Calculated properties

Pb4HgTe5 (I4/mmm), -1% biaxial strain in the (001) plane by r2SCAN meta-GGA -> volume per atom 33.2 Å³/atom
rhombohedral Co6 Ir1 (#166) by r2SCAN meta-GGA -> volume per atom 11.6 Å³/atom
Ni3Fe (P63/mmc) by PET-OMat-S (machine-learned potential) -> volume per atom 11.0 Å³/atom [measured: Ni3Fe (Pm-3m): volume = 11.14 Å³/atom (diffraction)]
rhombohedral Co1 O6 Sr3 Zn1 (#167), spins antiparallel between neighbouring (0001) planes by DFT (PBEsol) -> volume per atom 12.7 Å³/atom [measured: Co1 O6 Sr3 Zn1 (R-3c): volume = 13.04 Å³/atom (295 K, diffraction)]
triclinic C4H12I4N2 (#2) by r2SCAN+D3(BJ) -> volume per atom 14.4 Å³/atom [measured: volume = 14.31 Å³/atom (85 K, diffraction)]
tetragonal Co4 Ti3 (#139) by DFT (PBEsol) -> volume per atom 12.6 Å³/atom
Hf2GeSiO8 (P-4m2) by DFT (PBEsol) -> volume per atom 11.7 Å³/atom
RbSmO2 (R-3m), +1.5% uniaxial strain along [0001] by DFT (PBEsol) -> volume per atom 17.8 Å³/atom [measured: unstrained RbSmO2 (R-3m): volume = 18.23 Å³/atom (diffraction)]
Lu2Si2S7 (C2/m) by MACE-MPA-0 (machine-learned potential) -> volume per atom 23.9 Å³/atom
triclinic Al2 Cu2 S1 Se3 (#1) by r2SCAN meta-GGA -> volume per atom 20.7 Å³/atom
cubic Cr1 Ge1 V6 (#200) by r2SCAN meta-GGA -> volume per atom 13.0 Å³/atom
trigonal C6 Fe1 N6 Si2 (#164) by r2SCAN+rVV10 -> volume per atom 15.1 Å³/atom
orthorhombic Al7 Cu2 Pt5 (#65), biaxially strained by -0.8% in the (001) plane by DFT (PBEsol) -> volume per atom 13.8 Å³/atom
3C-Ag, biaxially strained by -0.75% in the (111) plane by HSE06 hybrid DFT (remark: doubtful: the k-mesh, or the interpolation on it, may be too coarse) -> volume per atom 17.7 Å³/atom [measured: unstrained Ag (Fm-3m): volume = 17.05 Å³/atom (293 K, diffraction)]
monoclinic Hf1 N6 Y5 (#12), under 15 GPa by HSE12s -> volume per atom 12.9 Å³/atom
tetragonal Mn1 Pd6 Ta1 (#123), under 10 GPa by HSE06 hybrid DFT -> volume per atom 14.4 Å³/atom